Calculated properties

cubic antiperovskite Cu₃PdN, +1.5% (110) biaxial strain
functional: WC
average volume per atom: 11.4 A^3/atom

MgHgZn3S5 in R3m
functional: PW91
lowest q = 0 optical phonon frequency ν_opt (minus sign if imaginary): 25.02 cm^-1

CsCo₂F₇ in Cmmm
functional: r²SCAN
maximum site-projected spin moment: 3.140 Bohr magnetons

zinc blende GeC
functional: PBEsol
compression modulus: 185 GPa

hcp Al in P63/mmc, started as hcp
functional: PW91
computed band-gap energy: 0.00 eV
experiment: Al (phase not stated): band gap 0 eV (a metal, no gap)

wurtzite MgTe in P63mc, +3% biaxial strain in the (10-10) plane
functional: r²SCAN
computed lowest direct band-gap energy E_dir: 2.865 eV
experiment: unstrained MgTe (β, wurtzite, P63mc): band gap 3.49 eV (direct)

Bi2FeAlO6 in R3, +1% biaxial strain in the (0001) plane
functional: r²SCAN
remark: not the ground state
maximum site-projected spin moment: 4.099 Bohr magnetons
strain-induced change in total energy: 2.324 meV/atom
mean in-plane normal stress in the tension-positive convention: 3.443 GPa

LaGeAs in I4̄m2
functional: PBE
crystallographic density Dx: 6.407 g cm⁻³
mean nearest-neighbour (NN) spacing: 2.796 Å
lattice constant a: 4.216 Å
cell length c: 16.71 Å
avg. NN distance at the As site (3 neighbors): 2.658 Å

Ge3Si3N8 in R-3m, +1% biaxial strain in the (0001) plane
functional: PBE
strain perpendicular to the (0001) plane: -0.257 %

Ba₂LaCu₂BiO₇ in Pmm2
functional: MACE-MPA-0 (machine-learned potential)
G_Hill: 46.11 GPa
polycrystalline Young's modulus (Hill): 119.0 GPa
VRH Poisson's ratio: 0.290
longitudinal sound velocity vl (polycrystalline): 4.713 km/s
polycrystalline transverse sound velocity: 2.563 km/s
Debye temperature ΘD from the average sound velocity: 340.1 K

GeBi2SeTe3, sheet
functional: PBEsol
remark: doubtful
E_vac − E_VBM: 5.10 eV

wurtzite BeTe in P6₃mc
functional: RPBE
average volume per atom: 23.4 A^3/atom

Pb₃SnTi₂O₉ in Cmmm, at a pressure of 1.5 GPa
functional: r²SCAN
average volume per atom: 12.6 A^3/atom

NaCuH2S2 in Pccm, +1% biaxial strain in the (010) plane
functional: PBE
conduction-band effective mass: 0.34 m_e

Mo2Se3Te in P3m1
functional: HSE06
computed band-gap energy: 1.06 eV
experiment: Mo2Se3Te (alloy, P63/mmc): optical gap 1.42 eV (1 layer, photoluminescence peak)

ordered W₀.₇₅Mo₀.₂₅O₃ in Cm, at a pressure of 2.5 GPa
functional: r²SCAN
average volume per atom: 13.8 A^3/atom

FeOCl-type ZrNBr, keeping the ZrNI lattice
functional: vdW-DF2
conduction-band effective mass: 0.50 m_e

ordered Al₀.₅Ga₀.₅BN₂ in Amm2
functional: PBEsol
static dielectric constant: 10.4

Cd3MnAs2I2 in P3m1, spins ferromagnetic
functional: PBEsol
computed band-gap energy: 0.00 eV

hcp Cd in P63/mmc, at 3 GPa
functional: PW91
density of states within about 0.2 eV of the Fermi energy: 0.219 states/eV per atom
Fermi velocity averaged over the Fermi surface: 14.12 10⁵ m/s

GeAs₂STe₃ in Imm2
functional: LDA
average volume per atom: 25.7 A^3/atom

o-HfO₂ in Pca2₁, +0.8% (010) biaxial strain
functional: PBEsol
computed lowest direct band-gap energy E_dir: 4.499 eV
experiment: unstrained HfO2 (monoclinic, P21/c): smallest direct gap 5.61 eV (powder, 300 K, diffuse reflectance)

ordered Ge₀.₂₅Si₀.₇₅C in R3m
functional: PET-OMAD-S (machine-learned potential)
average volume per atom: 11.3 A^3/atom

ZnPbSSe in R3m
functional: revPBE
computed band-gap energy: 1.09 eV

rock salt TaC
functional: LDA
density of states within about 0.2 eV of the Fermi energy: 0.310 states/eV per atom
Fermi velocity averaged over the Fermi surface: 9.635 10⁵ m/s

ordered LiTa₀.₅Nb₀.₅O₃ in C2
functional: PBEsol
remark: without LO-TO splitting
highest optical phonon frequency at Γ: 761 cm^-1

ordered MgS₀.₅Se₀.₅ in R3m
functional: rSCAN
conduction-band effective mass: 0.25 m_e

Y₂S₂Te in I4₁md
functional: PBE
ΔEf: -1.52 eV per atom

BaZnOS in Cmcm
functional: LDA
average volume per atom: 18.5 A^3/atom
experiment: volume 19.47 Å³/atom (240 K, diffraction)

NiCr₂S₄ in Fd3̄m
functional: PBEsol
remark: doubtful
ΔEf: -0.68 eV per atom

TiGeO₄ in F4̄3m
functional: PBE+U
conduction-band effective mass: 1.91 m_e

SiC in P63mc, +0.5% biaxial strain in the (0001) plane
functional: PBEsol
remark: doubtful
conduction-band effective mass: 0.41 m_e
experiment: unstrained SiC (phase not stated): electron mass 0.6 m_e (mean value)